* K3Rh3Te5Se (Cm): DFT (r2SCAN) average volume per atom 27.3 A^3/atom
* YHf2N3 (I4/mmm): r2SCAN+SOC average volume per atom 12.4 A^3/atom
* Zr3PtAl3Si2 (P-62m): hybrid DFT (HSE06) average volume per atom 16.9 A^3/atom
* CaMg2Zn3 (P4/mmm): PET-OMAD-S (machine-learned potential) average volume per atom 19.2 A^3/atom
* In2LuAlS6 (R3): MACE-MPA-0 (machine-learned potential) average volume per atom 21.5 A^3/atom
* Co8N (Fm-3m): DFT-PBEsol average volume per atom 9.9 A^3/atom
* Cr3Si-type Nb3Rh, +1% axial strain in the [110] direction: optB88-vdW average volume per atom 17.2 A^3/atom; vs measured: unstrained Nb3Rh (Pm-3n): volume = 16.73 Å³/atom (diffraction)
* ordered Ba0.5Sr0.5Al2O4 (P-31m): r2SCAN+D3(BJ)-ATM average volume per atom 13.5 A^3/atom
* Pb2GeTe2F2 (P-4m2): DFT-PBEsol average volume per atom 25.0 A^3/atom
* AlBAs2 (R3m), at 10 GPa: DFT (LDA) average volume per atom 16.1 A^3/atom
* CaSn2N2 (R-3m): vdW-DF2 average volume per atom 20.7 A^3/atom
* Tl3TeBr (C2/m), -1.5% isotropic strain within the (100) plane: SevenNet-l3i5 (machine-learned potential) average volume per atom 38.7 A^3/atom